Simulation summary

r²SCAN+D3(BJ) predicts that Y2CBrCl (Cm) (ordered, space group Cm) has a theoretical band gap of 1.21 eV. PBE0 predicts that Y2ScAlO6 (R-3) (+1.6% uniaxial strain parallel to [0001]) has a theoretical band gap of 7.09 eV. HSE predicts that Y5Se4S (I4/mmm) (at the lattice parameters of La5Se4S) has a theoretical band gap of 0.00 eV. vdW-DF2 predicts that LaY3Hf4O14 (R-3m) (-0.5% (0001) biaxial strain) has a theoretical band gap of 3.73 eV. HSE gives Hg2GeSiAs4 (Fmm2) a theoretical band gap of 0.00 eV. PBEsol0 predicts that MgCu2GeSe4 (I-42m) has a theoretical band gap of 1.76 eV. HSE06+D3 gives 3R-InSe (uniaxial ε_[1-100] = +2%, ε⊥ = 0) a theoretical band gap of 1.05 eV. In experiments on unstrained InSe (γ, R3m), the band gap is 1.25 eV (single crystal, 298 K, PL peak energy, exfoliated multilayer flake about 20 nm thick, photoluminescence). vdW-DF-C09 gives InGa3Al4As8 (C2) (at 4.5 GPa) a theoretical band gap of 1.09 eV. HSE gives Mg2AgCl5 (Cmcm) a theoretical band gap of 4.56 eV. HSE predicts that YTi2As3 (I4/mmm) has a theoretical band gap of 0.00 eV. HSE gives Cs5AuO2Te (P4/mmm) (+1.5% uniaxial strain along [001], other dimensions held) a theoretical band gap of 2.16 eV. HISS gives Y5SiS4 (I4/m) a theoretical band gap of 0.00 eV. HSE06+D3(BJ) gives C2H4P4 (Cc) a theoretical band gap of 1.83 eV. MS-B86bl gives Ti4GeC2P (P-6m2) (-1% uniaxial strain parallel to [11-20]) a theoretical band gap of 0.00 eV. PBEsol+DMFT gives Zr2NiAu3 (P4mm) a theoretical band gap of 0.00 eV. r²SCAN gives YTiCl6 (Fm-3m) a theoretical band gap of 0.00 eV. MN12-SX predicts that Sc3Pt2In (P4/mmm) has a theoretical band gap of 0.00 eV. r²SCAN predicts that Sc4InAl2N7 (R-3m) (under an applied pressure of 1.5 GPa) has a theoretical band gap of 1.10 eV. r²SCAN+rVV10 gives NbSnTe4 (C2/m) a theoretical band gap of 0.00 eV. DFT-LDA predicts that V6GeSi (Pm-3) (at 6 GPa) has a theoretical band gap of 0.00 eV. r²SCAN predicts that Al2BN2Sb (P3m1) has a theoretical band gap of 0.00 eV. QSGW predicts that BaTiO3 (Amm2) has a theoretical band gap of 4.63 eV. When BaTiO3 (perovskite) is measured, the band gap is 3.4 eV (thermal gap (electron-hole ionisation enthalpy), extrapolated to 0 K). HSE03 gives In5SbTe9 (P31m) a theoretical band gap of 0.00 eV. vdW-DF-cx predicts that MnCo2Al3 (P4/mmm) has a theoretical band gap of 0.00 eV. HSE predicts that Sn2H2Cl4 (P2_1/c) has a theoretical band gap of 4.36 eV. HSE predicts that LaAuOS (Cmme) has a theoretical band gap of 1.56 eV. PBEsol+SOC gives PrSCl (P4/nmm) (+2.4% [110]/[001] shear strain) a theoretical band gap of 0.00 eV. HSE06@PBE gives RbCl (Fm-3m) (at the lattice parameters of KCl) a theoretical band gap of 6.82 eV. In experiments on unstrained RbCl (Fm-3m), the band gap is 8.5 eV. r²SCAN gives Hf2GeSiO8 (I-4) a theoretical band gap of 5.20 eV. HSE gives Ga4AlAs2Sb3 (Imm2) (+2% (100) biaxial strain) a theoretical band gap of 0.54 eV. HSE predicts that KLiTlAs (R3m) has a theoretical band gap of 1.05 eV. rev-vdW-DF2 gives SnH8 (I-4m2) (under an applied pressure of 1 GPa) a theoretical band gap of 5.05 eV.